{"formula": "orthorhombic NaTeF₅", "sg": "Pnma", "xc": "r2SCAN", "V/N [A^3/atom]": 15.2, "observed": "volume = 15.44 Å³/atom (diffraction)"}